DFT results

We ran PET-OMAD-S (machine-learned potential) on ordered W0.5Mo0.5O3 in Imma (+5.4% [010]/[001] shear strain) and found that its strain energy Es is 6.456 meV/atom and its τ is 2.742 GPa.

When Y4InN5 in R-3m is calculated with PBEsol, the conduction-band effective mass is 0.31 m_0.

Experimentally, unstrained MoP (P-6m2) has a volume of 14.35 Å³/atom (diffraction). We ran LDA on MoP in P6_3/mmc (biaxial ε∥ = +3%, (0001) plane) and found that its V/N is 15 A^3/atom.

When VHf2Se6 in P-3m1 is calculated with LDA, the E_form is -1.1 eV/atom.